DFT results

Q: What does LAK give for zinc cadmium oxide (Zn2CdO3) (space group Cmc2_1)?
A: The directionally averaged hole effective mass (harmonic mean) is 0.469 mₑ.

Task: estimate the DFT (PBEsol) result for intermetallic LaNi2Al5 (space group Immm).
Answer: a-axis length 3.991 Å, b-axis lattice constant 6.995 Å, lattice constant c 9.612 Å, theoretical density 4.841 g/cm^3 and mean nearest-neighbor separation 2.449 Å

Task: estimate the HSE06 hybrid DFT result for NbSnPtSe6 (space group R3) (on the lattice of NbSnPtS6).
Answer: computed bandgap energy 0.00 eV

Q: What does DFT (PBEsol) give for α-cristobalite SiO2 (space group P4_12_12)?
A: The stiffness matrix element C33 is 43.76 GPa, the stiffness matrix element C44 is 70.58 GPa, the polycrystalline Poisson's ratio ν (Hill average) is -0.246, the longitudinal sound speed in the polycrystalline material is 5.420 km s⁻¹, the polycrystalline shear wave velocity is 4.194 km s⁻¹ and the Debye temperature from elastic constants is 543.1 K.
Experiment gives it a C33 of 42.4 GPa (Brillouin scattering), a C44 of 67.2 GPa (single crystal, Brillouin scattering), a Poisson's ratio of -0.166 (α-cristobalite, 298 K, isotropic aggregate average from single-crystal elastic constants) and a Debye temperature of 475 K (cristobalite, low-temperature limit). Experiment gives SiO2 (amorphous) a longitudinal speed of sound of 5970 m/s (fused silica) and a transverse speed of sound of 3.7 km/s.

Task: estimate the DFT (PBEsol) result for magnesium cadmium zinc oxide (MgCdZn2O4) (space group I-4m2).
Answer: computed smallest direct gap 2.136 eV

Q: What does r2SCAN+D3(BJ) give for SeO3 (space group Cmcm) (P = 2 GPa)?
A: The CBM effective mass is 0.58 mₑ.

Q: What does PET-OMat-S (machine-learned potential) give for Ti3SbTe6 (space group R-3)?
A: The volume per atom is 29.4 Å³/atom.

Q: What does LAK give for lithium iridium gold oxide (LiIr2AuO6) (space group R3) (remark: doubtful: it includes the strain energy of another functional's geometry)?
A: The formation energy per atom is -0.78 eV per atom.

Task: estimate the TM result for gold indium antimonide (Au2InSb) (space group P-1).
Answer: average DOS within approximately ±0.4 eV of the Fermi level 0.410 states/eV per atom

Q: What does PET-OMAD-S+D3(BJ) (machine-learned potential) give for C11H20N2O3 (space group P1) (P = 2 GPa)?
A: The volume per atom is 7.2 Å³/atom.
Measurements on C11H20N2O3 (P1) at ambient pressure find a volume of 8.64 Å³/atom (298 K, diffraction).

Task: estimate the PBEsol+U+SOC result for gadolinium cobalt lead silicide (GdCoPbSi2) (space group Aem2) (P = 10 GPa).
Answer: net magnetic moment μ 1.40 μB per atom

Q: What does DFT (PBEsol) give for InGeP (space group P3m1)?
A: The volume per atom is 24.6 Å³/atom.